DFT results

When orthorhombic elemental iodine is calculated with PBE0 (remark: of the electrons alone, at long wavelengths), the refraction index is 2.37 and the optical birefringence is 1.46. In experiments on I (Cmce), the refractive index is 3.34 (at 1800 nm).
When cassiterite (tin(IV) oxide) (on the r2SCAN structure) is calculated with r2SCAN with spin-orbit coupling, by independent particles and with the shift to HSE06's gap, at 589 nm, the refraction index is 1.98 and the optical birefringence is 0.0737. When it is measured, the refractive index is 1.997 (tetragonal, 293 K) and the size of the birefringence is 0.097 (cassiterite (rutile), at 589 nm).
When cadmium monoxide (No. 225) is calculated with B3LYP (remark: of the electrons alone, at long wavelengths), the refraction index is 2.32 and the optical birefringence is 0.000. When it is measured, the refractive index is 2.49 (at 671 nm, lithium light).
We ran DFT-PBE on layered perovskite distrontium titanate (remark: of the electrons alone, at long wavelengths) and found that its refraction index is 2.23 and its optical birefringence is 0.0703.
When β-CdP2 (P43212) is calculated with BLYP (remark: of the electrons alone, at long wavelengths), the refraction index is 3.18 and the optical birefringence is 0.0741. As measured, CdP2 (P43212) has a refractive index of 3.422 (single crystal, at 632.8 nm, in the basal plane, 293 K).
We ran DFT-r2SCAN on B1 lithium chloride (on the r2SCAN+rVV10 structure) (remark: of the electrons alone, at long wavelengths) and found that its refraction index is 1.69 and its optical birefringence is 0.000. Experiment gives it a refractive index of 1.662 (NaCl type, at 589 nm, 291 K).
We ran B3LYP on zinc-blende copper monobromide (remark: of the electrons alone, at long wavelengths) and found that its refraction index is 2.02 and its optical birefringence is 0.000. Measurements on it find a refractive index of 2.16 (zincblende, single crystal, at 535 nm, 298 K).
When ZnHo₂BaO₅ (No. 62) is calculated with DFT-r2SCAN (remark: of the electrons alone, at long wavelengths), the refraction index is 2.05 and the optical birefringence is 0.0197.